{"formula": "La2WO6", "sg": "C2/m", "measured": "La2WO6 (phase not stated): formation enthalpy -3.233 eV/atom", "xc": "r2SCAN meta-GGA", "remark": "doubtful: it includes the strain energy of another functional's geometry", "formation energy per atom [eV per atom]": -3.28}
{"formula": "Heusler MnCo₂Ge", "case": "+0.8% (001) biaxial strain", "xc": "BLYP", "mean atomic volume [A^3/atom]": 12.4}
{"formula": "rhombohedral Sc-Ni-Pd-Zn compound Sc₄NiPd₂Zn", "sg": "R-3m, No. 166", "xc": "r2SCAN meta-GGA", "mass per unit volume [g/cm^3]": 6.133, "avg. NN distance r_NN [angstrom]": 2.779, "a-axis lattice constant [angstrom]": 4.629, "c lattice constant [angstrom]": 22.62, "mean distance between the nickel site and the 8 closest atoms [angstrom]": 2.787}
{"formula": "triclinic aluminum bismuth arsenide Al₄BiAs₂", "sg": "P1, No. 1", "xc": "BEEF-vdW", "average DOS within approximately ±0.4 eV of the Fermi level [states/eV per atom]": 0.237}
{"formula": "AgOF", "sg": "C2/m", "xc": "r2SCAN meta-GGA", "average DOS within approximately ±0.2 eV of the Fermi level [states/eV per atom]": 0.728}
{"formula": "Hf4ZnGaN2", "sg": "P-6m2", "case": "+2% uniaxial strain along [11-20]", "xc": "r2SCAN meta-GGA", "a-axis lattice constant [angstrom]": 3.219, "c lattice constant [angstrom]": 13.67, "mass per unit volume [g/cm^3]": 11.75, "avg. NN distance r_NN [angstrom]": 2.382, "d_min(N–first shell) [angstrom]": 2.212, "longest N–X distance (X = first-shell neighbor) [angstrom]": 2.255}
{"formula": "monoclinic HfSSe", "sg": "C2/m, No. 12", "case": "under 1.5 GPa", "xc": "mBEEF", "m_e* [m_e]": 0.56}
{"formula": "orpiment (As₂S₃)", "sg": "P2₁/c, No. 14", "case": "+1% (010) biaxial strain", "measured": "unstrained As2S3 (P21/c): volume 23.38 Å³/atom (diffraction)", "xc": "PET-OMat-S+D3(BJ) (machine-learned potential)", "mean atomic volume [A^3/atom]": 22.5}
{"formula": "WPtS3Se", "sg": "P3m1", "xc": "r2SCAN+rVV10", "formation energy per atom [eV per atom]": -0.48}
{"formula": "trigonal strontium magnesium selenide Sr₂MgSe₃", "sg": "P-3m1, No. 164", "xc": "PET-OMAD-S (machine-learned potential)", "elastic constant C44 [GPa]": 34.34, "Poisson's ratio from the Hill-averaged bulk and shear moduli": 0.262, "longitudinal sound velocity v_l (polycrystalline) [km/s]": 4.335, "aggregate shear-wave velocity V_S [km/s]": 2.461, "Debye temperature from elastic constants [K]": 273.9}
{"formula": "cubic lutetium nitride LuN₂", "sg": "Fm-3m, No. 225", "xc": "r2SCAN meta-GGA", "average DOS within approximately ±0.2 eV of the Fermi level [states/eV per atom]": 1.228, "mean Fermi speed [10⁵ m/s]": 3.565}
{"formula": "BaPdRhGe2", "sg": "F222", "case": "at 1.5 GPa", "xc": "PET-OMat-S (machine-learned potential)", "remark": "doubtful: it relaxed to a cell whose proportions differ from the given one's by over 8%", "mean atomic volume [A^3/atom]": 21.8}